Simulation summary

Within r2SCAN+rVV10, CuGaMoO₅ (space group P1̄) is found to have a calculated direct gap Eg^dir of 1.10 eV.
Na2Cd12S15 (space group P1) (start: HSE06) was studied in G₀W₀@HSE06, where its min. Eg^dir (G0W0, HSE06 start) equals 2.13 eV and its G0W0 offset of the lowest direct gap above the band gap (HSE06 starting point) equals 0.00 eV.
CeScCdH₇ (space group P4/nmm) was studied in r2SCAN+rVV10, where its calculated energy gap equals 0.00 eV.
Cr₂TcO₆ (space group P3̄1m) was studied in r2SCANh, where its calculated energy gap equals 0.00 eV.
Experiment gives MgTe (P63mc) a band gap of 3.49 eV (β, wurtzite, direct). Within G0W0 with the Wannier-Mott model (from r2SCAN), wurtzite MgTe (space group P63mc) (remark: with the binding by the Wannier-Mott model) is found to have a calculated Eg^opt (G0W0+BSE) of 4.06 eV and an energy of the lowest-lying direct excitonic state at the G₀W₀+BSE level of 4.06 eV.
Experiment gives MnSe2 (Pa-3) a volume of 22.02 Å³/atom (diffraction). Within r²SCAN, MnSe₂ (space group Pnnm) is found to have a volume per atom of 22.3 Å^3/atom.
Within r2SCAN+rVV10, CdSn₂As₂ (space group P2₁) is found to have a magnetization M of 0.00 μB per atom.
Within r2SCAN+rVV10, VP₂ (space group C2/m) is found to have a volume per atom of 13.5 Å^3/atom.
BiPtAlSe₄ (space group Pnma) was studied in r2SCAN+rVV10, where its magnetization M equals 0.00 μB per atom.
Within r²SCAN, MgTi4Mn2 (space group I4/mmm) is found to have a ΔEf of 0.00 eV per atom.
The (031) surface of La2MoO6 (space group Ccce) was studied in r²SCAN, where its E_surf equals 0.77 J/m^2.
Within PBEsol+DMFT at 600 K with a fixed double counting, full-Heusler Co₂CrGe (double counting: fixed, bands: pbesol, kelvin: 600) is found to have a spectral weight on magnetic ions normalised to the total at the poorer edge of the DMFT energy gap, assigned 0 if there is no gap or a broad band sets it of 0.00 %.